Simulation summary

- RbMgMnCl6 [C2], (100) surface, 13.0 Å film: PBEsol largest local magnetic moment (spin contribution) 3.562 Bohr magnetons
- trirutile VTa₂O₆: r2SCAN (remark: not the ground state) largest local magnetic moment (spin contribution) 2.216 Bohr magnetons
- NaTbSe2 [R-3m]: PBEsol largest local magnetic moment (spin contribution) 5.860 Bohr magnetons
- chalcopyrite AlCuS₂, point defect Au(Al), 1 in 8: vdW-DF-cx largest local magnetic moment (spin contribution) 0.000 Bohr magnetons
- ordered In₀.₄Al₀.₆P₀.₄As₀.₆ [Cm], neutral point defect Al(P) (next to 4 Al), 30-atom cell: DD-RSH-CAM largest local magnetic moment (spin contribution) 0.192 Bohr magnetons
- CoAuK₂O₄ (010) surface [Amm2], 11.1 Å film: PBEsol largest local magnetic moment (spin contribution) 1.526 Bohr magnetons
- NiAsO₂ [P1]: r2SCAN+rVV10 (remark: not the ground state) largest local magnetic moment (spin contribution) 1.621 Bohr magnetons
- ordered InP₀.₅As₀.₅ [Pmm2], neutral point defect v(In) (site 3 of 5), 32-atom cell: r2SCAN largest local magnetic moment (spin contribution) 0.304 Bohr magnetons
- NiRbCsCl₅ [Imm2]: PBEsol+SOC largest local magnetic moment (spin contribution) 0.651 Bohr magnetons, maximum on-site orbital magnetic moment (absolute value) 0.018 Bohr magnetons
- CrSb3SeS7 [R3m]: HSE06 largest local magnetic moment (spin contribution) 2.903 Bohr magnetons
- CrFrSe₂, (11-20)-oriented film, about 8 Å thick (on the ordered crystal's own axes), with Na for the outermost Fr: HSE06 largest local magnetic moment (spin contribution) 3.236 Bohr magnetons
- InFeB2O6 [R-3]: MN15-L (remark: not the ground state) largest local magnetic moment (spin contribution) 4.349 Bohr magnetons
- CdNiF4 [Cmmm], (100) surface, 10.4 Å film: N12-SX largest local magnetic moment (spin contribution) 1.798 Bohr magnetons
- Zr₃La₄O₁₂ [R-3], point defect Cl(O) (4-fold site), 1 in 24: r2SCAN largest local magnetic moment (spin contribution) 0.134 Bohr magnetons
- TiInTl₂Cl₆ [R-3]: r2SCAN+rVV10 largest local magnetic moment (spin contribution) 0.880 Bohr magnetons
- BiCd₉Mg₆Se₁₄ [Cm]: Hartree-Fock largest local magnetic moment (spin contribution) 0.350 Bohr magnetons
- TlVF₂ [R-3m]: HSEsol largest local magnetic moment (spin contribution) 2.447 Bohr magnetons
- MnLiKCl₆ (11-20) surface [P312], 6.2 Å film: r2SCAN+rVV10 largest local magnetic moment (spin contribution) 3.648 Bohr magnetons
- Ta3Mo2Fe [P4/mmm], (110) surface, 6.7 Å film: r2SCAN (remark: doubtful) largest local magnetic moment (spin contribution) 2.548 Bohr magnetons
- DySI [Pmmn], ultrathin sheet, 1 layer: r2SCAN+D3(BJ) (remark: not the ground state) largest local magnetic moment (spin contribution) 4.819 Bohr magnetons
- LuSeO₃F [P2₁/m], point defect H(O) (3-fold site), 1 in 12: HSE06 (remark: doubtful: differences from other cells or methods may come from unequal k-meshes, smearings or other settings) largest local magnetic moment (spin contribution) 0.183 Bohr magnetons
- Mg2Cr3GaS8 [R-3m]: r2SCAN+rVV10 (remark: not the ground state) largest local magnetic moment (spin contribution) 2.907 Bohr magnetons
- Mn2V2O7 [P-1]: MS-PBEl largest local magnetic moment (spin contribution) 4.365 Bohr magnetons; vs observed: Mn2V2O7 (alpha, triclinic, P-1): ordered moment 5.19 μB (single crystal, for Mn, 4 K, single-crystal neutron diffraction refinement)
- CoFeLa₂O₆ [R-3]: r2SCAN+rVV10 largest local magnetic moment (spin contribution) 3.870 Bohr magnetons